Calculated properties

| compound | space group | case | functional | average volume per atom [Å³ per atom] | lab value |
|---|---|---|---|---|---|
| hexagonal Laves phase CaMg₂ | - | - | r²SCAN | 28 | volume 28.62 Å³/atom (diffraction) |
| trimanganese carbide (Mn₃C) | Cmcm | under 6 GPa | MACE-MPA-0 (machine-learned potential) | 9 | - |